DFT results

* intermetallic Nb₂Mo₃ [R3̄m, #166]: HSE06 hybrid DFT computed band gap E_g 0.00 eV
* In2AlBN4 [I-4]: rev-vdW-DF2 computed band gap E_g 1.46 eV
* magnesium zinc telluride MgZn₃Te₄ [P4̄3m, #215], (110)-plane biaxial strain: -1.5%: HSE06 hybrid DFT computed band gap E_g 2.31 eV; vs experiment: unstrained MgZn3Te4 (alloy, F-43m): band gap = 2.4 eV (UV-vis-NIR transmittance)
* Sn₂GePb₅ [Pm, #6], (001)-plane biaxial strain: +4.5%: r2SCAN meta-GGA computed band gap E_g 0.00 eV
* thallium cadmium zinc fluoride Tl₂CdZnF₆ [Fm3̄m, #225]: DFT (PBEsol) computed band gap E_g 3.90 eV
* indium aluminum nitride InAl₂N₃ [P3̄m1, #164], +3% uniaxial deformation along [11̄00], cell otherwise fixed: B3LYP computed band gap E_g 3.80 eV
* GeSiO4 [I-4], on the lattice of SnSiO4: r2SCAN meta-GGA computed band gap E_g 5.03 eV
* intermetallic Mn₂CoSn [F4̄3m, #216], (111)-plane biaxial strain: +1%: optB88-vdW computed band gap E_g 0.00 eV
* Fr₂AgBiBr₂Cl₄ [I4/mmm, #139]: HSE06 hybrid DFT computed band gap E_g 2.52 eV
* cadmium mercury zinc sulfide CdHg₃ZnS₅ [R3m, #160], at 1.5 GPa: r²SCAN50 computed band gap E_g 3.39 eV
* potassium palladium selenide K₂PdSe₂ [Immm, #71]: B3PW91 computed band gap E_g 2.05 eV
* Ir3CuAl4 [P4/mmm], on the lattice of Co3CuAl4: HSE06 hybrid DFT computed band gap E_g 0.00 eV
* Si₃Ge₂Sn [I4̄m2, #119]: HSE12s computed band gap E_g 0.68 eV
* RaPbSeO6 [P312], on the lattice of RaPbTeO6: HISS computed band gap E_g 3.07 eV
* WSSe [R3m, #160]: HSE06+D3(BJ) computed band gap E_g 1.24 eV; vs experiment: WSSe (R3m): optical gap = 1.77 eV (film, 1 layer, 295 K, micro-photoluminescence peak)
* intermetallic LaAuSn [P6₃mc, #186], (0001)-plane biaxial strain: -2%: vdW-DF computed band gap E_g 0.00 eV
* potassium sodium titanium fluoride KNaTiF₆ [P312, #149], (101̄0)-plane biaxial strain: +1%: DD-RSH-CAM computed band gap E_g 12.58 eV
* indium aluminum telluride InAlTe₂ [C2/m, #12]: HSE06 hybrid DFT computed band gap E_g 0.00 eV
* B20 PtAl [P213], -1.6% biaxial strain in the (111) plane: r2SCAN meta-GGA computed band gap E_g 0.00 eV; vs experiment: unstrained PtAl (P213): band gap = 0 eV (a metal, no gap)
* barium rhodium tantalum oxide Ba₂RhTaO₆ [Fm3̄m, #225]: DFT-LDA computed band gap E_g 1.18 eV
* silver iron tin sulfide Ag₂FeSnS₄ [Fmm2, #42]: r2SCAN meta-GGA computed band gap E_g 0.63 eV
* scandium indium nitride ScIn₄N₅ [I4/m, #87]: MN12-SX computed band gap E_g 1.09 eV
* LiInSnTe₃Se [P1, #1]: mBJ computed band gap E_g 1.60 eV
* intermetallic Pt₆MgAl [Fm3̄m, #225]: mBEEF computed band gap E_g 0.00 eV